- L12-ordered Pd₃Co: DFT-PBE total magnetic moment per atom 0.79 μB/atom; vs experimental value: Pd3Co (phase not stated): saturation moment per atom 0.85 μB (extrapolated to 0 K and infinite field, magnetic induction)
- full-Heusler SnMnNi₂: DFT-PBEsol total magnetic moment per atom 1.04 μB/atom; vs experimental value: saturation moment per atom 1.002 μB (low-temperature magnetization)
- Mo6MnFeAl4 (I4mm): DFT (LDA) total magnetic moment per atom 0.05 μB/atom
- L12 Ni₃Mn, (111)-oriented surface, 4.1 Å film: RPBE total magnetic moment per atom 1.40 μB/atom
- Rh3Co2Ni (R32): LDA (VWN) total magnetic moment per atom 0.95 μB/atom
- MnTi₂Ca₂O₈ (C2/m, No. 12), (110)-oriented surface, 15.6 Å film: DFT-r2SCAN total magnetic moment per atom 0.23 μB/atom
- MnGe (P213), (001) surface, 7.0 Å film: rSCAN total magnetic moment per atom 1.37 μB/atom
- FePdNi (Imm2), (010) surface, 3.5 Å film: DFT-PBEsol total magnetic moment per atom 1.42 μB/atom
- Ti₄MgCaO₈ (Amm2, No. 38): DFT-PBE total magnetic moment per atom 0.02 μB/atom
- Mn₂SrAs₂ (P3̄m1, No. 164), (112̄0)-oriented surface, 7.9 Å film: DFT-PBEsol (remark: not the ground state) total magnetic moment per atom 1.09 μB/atom
- TiVMnCo (P4mm): DFT-PBEsol total magnetic moment per atom 0.20 μB/atom
- Fe, (110) film, about 8 Å thick, with Ni for the outermost Fe: WC total magnetic moment per atom 1.63 μB/atom
- TiKS₂ (R3̄m, No. 166), (112̄0)-oriented surface, 3.7 Å film: DFT-PBEsol total magnetic moment per atom 0.25 μB/atom
- Co₆Fe (R3̄, No. 148): revTPSS total magnetic moment per atom 1.79 μB/atom
- IrMnSi (Pnma, No. 62): DFT-PBEsol total magnetic moment per atom 1.07 μB/atom
- FeAlF5 (Immm), (100) surface, 3.6 Å film: RPBE total magnetic moment per atom 0.57 μB/atom
- VNbSnS₆ (Cm, No. 8): DFT-r2SCAN total magnetic moment per atom 0.19 μB/atom
- Fe₃Mn₂ (C2/m, No. 12), (001)-oriented surface, 13.3 Å film: DFT-PBEsol total magnetic moment per atom 1.88 μB/atom
- NiFe (P-6m2), (11-20) surface, 7.4 Å film: DFT-PBEsol total magnetic moment per atom 1.70 μB/atom
- CoFeO₂ (P4/mmm, No. 123), (110)-oriented surface, 6.3 Å film: revPBE (remark: not the ground state) total magnetic moment per atom 1.74 μB/atom
- HFeSe₂ (Pnnm, No. 58), (010)-oriented surface, 8.9 Å film: DFT (LDA) (remark: doubtful) total magnetic moment per atom 0.28 μB/atom
- Ni3Au2 (R-3m), (10-11) surface, 7.0 Å film: DFT-PBEsol total magnetic moment per atom 0.36 μB/atom
- VCo2Sn (Fm-3m), (110) surface, 4.2 Å film: DFT (LDA) total magnetic moment per atom 0.00 μB/atom
- Ti₂NbHfO₈ (P422, No. 89): DFT-PBEsol total magnetic moment per atom 0.08 μB/atom